Simulation summary

[r²SCAN] PtHfSr₂O₆ [C2/m], neutral O vacancy defect (4-fold site), 30-atom host supercell, chemical potentials taken from the elemental phases: formation energy = 3.48 eV
[r²SCAN] Al₄Pt₁₁Sn [P4/mmm], dopant pair: middle: near-Fermi-level density of states (DOS, window half-width ≈ 0.4 eV) = 0.235 states/eV per atom, energy of the pair relative to the two isolated defects = 0.629 eV
[HSE] PtCo₂, film with its surfaces parallel to the (001) planes, thickness of about 11 Å, with substitution of the outermost Co by Ni: net magnetization = 1.31 μB/atom
[GGA-PBEsol] Al₂Fe₃Si (101̄0) surface [P6₃/mmc], 12.4 Å thick layer: vacuum work function = 4.52 eV
[PET-OMat-S (machine-learned potential)] Bi₂ScS₄Cl (010) surface [C2/m], 3.9 Å thick layer: surface formation energy = 0.22 J m⁻²
[r2SCAN+rVV10] NiNaO₂ [Pmmn]: volume = 9.6 Å3/atom; vs experimental value: NiNaO2 (C2/m): volume = 9.98 Å³/atom (diffraction)
[rMS-RPBEl] Nb₂BGe [P6₃/mmc], neutral Nb vacancy defect, calculated in a cell of 32 atoms: near-Fermi-level density of states (DOS, window half-width ≈ 0.4 eV) = 0.443 states/eV per atom
[SevenNet-l3i5+D3(BJ) (machine-learned potential)] Cu₂BaS₂ (001) surface [Pnma], 20.4 Å thick layer: surface formation energy = 0.84 J m⁻²
[HSE12s] Ta8Ir [I4/mmm], (110) surface, 6.8 Å film: near-Fermi-level density of states (DOS, window half-width ≈ 0.2 eV) = 0.764 states/eV per atom
[r2SCAN+rVV10] Ti₃GeN [Cmcm], neutral N self-interstitial, 30-atom host supercell, chemical potentials taken from the elemental phases: formation energy = -0.06 eV
[r2SCAN+D4+SOC] Bi₂InSe₄ [R3̄m], 2D sheet, 1-layer slab: heat of formation = -0.35 eV per atom
[r²SCAN] Au6Ag2Ge [Cmmm]: near-Fermi-level density of states (DOS, window half-width ≈ 0.2 eV) = 0.314 states/eV per atom